| Compound | Space group | Case | Functional | Remark | Result | observed |
|---|---|---|---|---|---|---|
| ordered HgS0.5Se0.5 | P3m1 | (11-20) surface plane, film thickness 4.3 Å | GGA-PBE | - | E_vac − E_CBM 4.2 eV | - |
| CdBaSbF | P4/nmm | (100) surface plane, film thickness 9.3 Å | GGA-PBE | - | mean nearest-neighbour distance 2.724 Å; distance between the top and bottom atomic planes of the slab 7.268 Å; separation of the closest pair of atoms 2.509 Å | - |
| AlCuAg2 | Cm | - | PET-OMat-S (machine-learned potential) | - | volume per atom 16 Å3/atom | - |
| Al2H3P3O9 | P63/m | point defect Cl_O (2-fold site), 1/18 substitution | r²SCAN | - | net spin magnetic moment per cell 1 Bohr magnetons; maximum spin magnetic moment on a single atom 0.136 Bohr magnetons | - |
| VScGe2 | Pmn21 | (100) surface plane, film thickness 5.6 Å | TPSS | - | work function 3.7 eV | - |
| HgZn3Cd8S2Se10 | P1 | - | GGA-PBE | - | hole effective mass (harmonic mean over directions) 0.175 m0; formation energy referenced to the Cm phases of Cd4Hg2SSe5 and Cd4Zn2SSe5 -0.061 meV/atom | - |
| AlGa2ScO6 | R3 | - | SevenNet-0+D3(BJ) (machine-learned potential) | - | C44 78.45 GPa; highest Γ-point phonon frequency of the simulation cell 674.3 cm^-1; formation energy referenced to the R3 phases of Ga3AlO6 and Sc3AlO6 10.27 meV/atom; Poisson's ratio (Voigt–Reuss–Hill average) 0.314; longitudinal sound speed in the polycrystalline material 7.862 km s⁻¹; vt (polycrystal) 4.091 km s⁻¹ | - |
| pyrite-type CdS2 | - | point defect Se_S, 1/16 substitution | DFT-LDA | doubtful: it includes the strain energy of another functional's geometry | ΔE_sub 0.4 eV | - |
| TiZr2HfN2 | Amm2 | - | GGA-PBEsol | - | heat of formation -1.4 eV per atom | - |
| GeSi2N4 | Pm | point defect V_N^{×} (site 3 of 8), 28-atom host supercell | DFT-LDA | doubtful | net spin magnetic moment per cell 0.115 Bohr magnetons; maximum spin magnetic moment on a single atom 0.012 Bohr magnetons | - |
| LaPb2PO6 | Fm-3m | - | RPBE | - | highest Γ-point phonon frequency of the simulation cell 744.6 cm^-1 | - |
| BaSnF4 (barium tin tetrafluoride) | - | two-dimensional crystal | PBE+D3 | - | E_vac − E_CBM 1.0 eV | - |
| MoSi2C3 | Imm2 | (010) surface plane, film thickness 14.4 Å | GGA-PBEsol | - | calculated bandgap 0.0 eV | - |
| GeSb2Se2Te2 | R3m | two-dimensional crystal, N = 2 layers | DFT-LDA | - | cleavage energy Ecl 0.5 J/m^2 | - |
| Cd2BaCTe | P3m1 | - | GGA-PBE | - | bulk modulus K 44 GPa | - |
| ordered W0.5Mo0.5Te2 | Cm | - | PBE0@PBE | - | calculated bandgap 1.9 eV | - |
| BN | P-6m2 | sheet, 2 layers | PW91 | doubtful | E_vac − E_CBM 1.4 eV | BN (cubic, F-43m): electron affinity = -0.3 eV |
| ZrO2 (zirconium(IV) oxide) | Pca21 | (100) surface plane, film thickness 5.3 Å | GGA-PBE | doubtful: it includes the strain energy of another functional's geometry | surface energy per unit area 1.0 J/m^2 | ZrO2 (amorphous): mean surface energy = 0.7 J/m² (surface enthalpy, derived from calorimetric data) |
| BiNaSeTe | R3m | - | SevenNet-0 (machine-learned potential) | - | heat of formation -0.7 eV per atom | - |
| ordered Hf0.5Zr0.5O2 | Cmmm | (010) surface plane, film thickness 13.8 Å | GGA-PBEsol | - | E_vac − E_CBM 3.9 eV | - |
| β-cobalt metal | - | - | MEAM (force field) | - | bulk modulus K 195 GPa | bulk modulus = 182 GPa (300 K) |
| Pd2Te2SeS | Pm | I substituting for Se, 1 in 4 | MACE-MPA-0 (machine-learned potential) | - | ΔE_sub 0.3 eV | - |
| wurtzite indium monoantimonide | - | - | r²SCAN | - | volume per atom 35 Å3/atom | InSb (F-43m): volume = 33.85 Å³/atom (diffraction) |
| shandite Pb2Ni3S2 | - | point defect V_Pb^{×} (8-fold site), 28-atom host supercell | r²SCAN | doubtful: the moment doesn't fit the electron count, so bands are partly filled on this k-mesh | net spin magnetic moment per cell 3.112 Bohr magnetons; maximum spin magnetic moment on a single atom 0.311 Bohr magnetons | - |